DFT results

ordered Ga<sub>0.4</sub>Al<sub>0.6</sub>As<sub>0.8</sub>P<sub>0.2</sub> (R3m, no. 160) by GFN1-xTB (tight binding) → average volume per atom 22.3 Å³ per atom
Al<sub>3</sub>Co<sub>2</sub> (R-3m, no. 166) by EAM (force field) (remark: doubtful: it relaxed to a cell whose proportions differ from the given one's by over 8%) → elastic constant C<sub>44</sub> 40.94 GPa, VRH Poisson's ratio 0.296, longitudinal wave speed c<sub>L</sub> in a polycrystal 5.684 km s⁻¹, v<sub>t</sub> (polycrystal) 3.060 km s⁻¹, Debye characteristic temperature from elastic data 419.6 K
SnHfO<sub>4</sub> (Cmmm, no. 65), -0.75% biaxial strain in the (001) plane by GGA-PBEsol → average volume per atom 12.2 Å³ per atom
ordered Si<sub>2.5</sub>Ge<sub>0.5</sub>C<sub>2</sub> (Imm2, no. 44), -1.5% biaxial strain in the (001) plane by SCAN → density of states N(E) averaged over approximately E<sub>F</sub> ± 0.2 eV 0.083 states/eV per atom
NbHf<sub>2</sub>CN<sub>2</sub> (Imm2, no. 44) by LAK → density of states N(E) averaged over approximately E<sub>F</sub> ± 0.2 eV 0.281 states/eV per atom
IrLi (P-6m2, no. 187) by r²SCAN → density of states N(E) averaged over approximately E<sub>F</sub> ± 0.2 eV 0.604 states/eV per atom
Pd2Pt3 (R-3m), on the lattice of Pd2Ni3 by GGA-PBE → avg. NN distance r<sub>NN</sub> 2.593 Å, mean bond length between the Pt site and its 12 nearest neighbours 2.636 Å
AlB<sub>3</sub>N<sub>4</sub> (Imm2, no. 44), at 1.5 GPa by PET-OMat-S+D3(BJ) (machine-learned potential) → average volume per atom 10.0 Å³ per atom
Zr<sub>3</sub>GeO<sub>8</sub> (I-42m, no. 121) by GGA-PBE → computed minimum direct band gap 4.172 eV
ordered Mg<sub>0.75</sub>Zn<sub>0.25</sub>S<sub>0.25</sub>Se<sub>0.75</sub> (R3m, no. 160) by GGA-PBE → formation energy from the elements -1.14 eV per atom
ordered Hf<sub>0.25</sub>Ti<sub>0.75</sub>O<sub>2</sub> (Cm, no. 8), -2.4% biaxial strain in the (001) plane by GFN1-xTB (tight binding) → E<sub>strain</sub> 11.04 meV atom⁻¹, average of the two in-plane principal stresses (tension taken as positive) -6.812 GPa
Zn<sub>5</sub>SnS<sub>3</sub>Se<sub>3</sub> (P3m1, no. 156) by GGA-PBE → formation energy from the elements -0.63 eV per atom
Al<sub>2</sub>Rb<sub>2</sub>SO<sub>3</sub> (R-3m, no. 166) by GGA-PBE (remark: doubtful) → directional harmonic mean hole mass ⟨1/m<sub>h</sub>*⟩⁻¹ 1.791 m₀
SiO<sub>2</sub> (C222<sub>1</sub>, no. 20), +2% biaxial strain in the (001) plane by r²SCAN → a 5.042 Å, lattice parameter b 9.022 Å, mass per unit volume 2.134 g/cc, avg. NN distance r<sub>NN</sub> 1.608 Å, distance from oxygen to the closest atom in its first coordination shell 1.603 Å, maximum distance from O to its first-shell neighbors 1.614 Å; vs measured: SiO2 (C2221): a = 5.034, b = 8.755, c = 8.212 Å (diffraction, on the paper's own axes); unstrained SiO2 (α-tridymite, C2221): density 2.26 g/cm³
TiHgNSb (P3m1, no. 156), at 2 GPa by GGA-PBE → volumetric strain -6.011 %
TaTiCN (P4/mmm, no. 123) by r²SCAN → mass per unit volume 10.15 g/cc, avg. NN distance r<sub>NN</sub> 2.175 Å, a 3.095 Å, cell length c 4.351 Å, mean bond length between the Ta site and its 6 nearest neighbours 2.184 Å